Calculated properties

We ran r2SCAN meta-GGA on In<sub>3</sub>Zr<sub>5</sub> in Cmmm, no. 65 and found that its reflectance dip wavelength is 620 nm and its reflectance at the local minimum of the reflection spectrum is 51 %.
We ran r²SCAN+rVV10 on LaKRb<sub>2</sub>Br<sub>6</sub> in P2<sub>1</sub>/c, no. 14 and found that its computed E<sub>g</sub>^dir is 4.67 eV.
When AgAu6 in P4/mmm is calculated with r2SCAN meta-GGA, the unscreened Drude plasma energy is 5.85 eV, the minimum Drude plasma frequency over polarization directions is 5.69 eV, the −ε′/ε″ (633 nm) is 1.7, the α<sub>s</sub> (opaque sample) is 26 %, the visible light transmission (VLT) through a 10 nm film is 43 % and the hyperbolic bandwidth is 0.00 eV.
When the 119Sn Mössbauer spectrum of BiSn<sub>2</sub>Sb<sub>2</sub> in R-3m, no. 166 is calculated with r²SCAN+rVV10, the chemical isomer shift of tin relative to SnO<sub>2</sub> or CaSnO<sub>3</sub> is 2.54 mm/s, the quadrupole splitting ΔE<sub>Q</sub> of Sn is 0.19 mm/s, the V<sub>zz</sub> at the Sn nucleus is -2.27 ×10²¹ V/m² and the EFG asymmetry (Sn) is 0.00.
We ran r2SCAN meta-GGA on U<sub>3</sub>O<sub>10</sub>H<sub>2</sub> in P-1, no. 2 and found that its hole effective mass at 18° from [1−10] is 3.4 m_0, its hole effective mass at 16° from [11−1] is 4.5 m_0 and its hole effective mass at 20° from the c axis is 8.2 m_0.
We ran r2SCAN meta-GGA on Y3Au2Zn2Si4 in Immm and found that its Drude plasma energy ħΩ_p is 4.01 eV, its root mean square (RMS) electron velocity on the Fermi surface is 6.19 ×10⁵ m/s, its bulk resistivity × electron mean free path is 20.0 ×10⁻¹⁶ Ω m², its minimum plasma frequency is 3.76 eV, its highest plasma frequency ω<sub>p</sub> in any direction is 4.28 eV and its ρ<sub>0λ</sub> along the best axis is 17.8 ×10⁻¹⁶ Ω m².
When α-LiGaO2 in R-3m is calculated with r2SCAN meta-GGA, the magnitude of C<sub>Q</sub>(Ga) is 6.61 MHz, the highest ν<sub>NQR</sub>(Ga) is 3.31 MHz, the V<sub>zz</sub> at the O nucleus is -2.15 ×10²¹ V/m², the EFG asymmetry (O) is 0.00, the magnitude of C<sub>Q</sub>(O) is 1.33 MHz and the highest ν<sub>NQR</sub>(O) is 0.400 MHz. When LiGaO2 (Pna21) is measured, the quadrupole coupling is 6.17 MHz (for Ga, for ⁶⁹Ga, by solid-state NMR, on a powder).
We ran r2SCAN meta-GGA on Au<sub>2</sub>PdBa<sub>4</sub> in C2/m, no. 12 and found that its real permittivity ε′ at 633 nm is -4.4 and its Im(ε) at 633 nm is 8.5.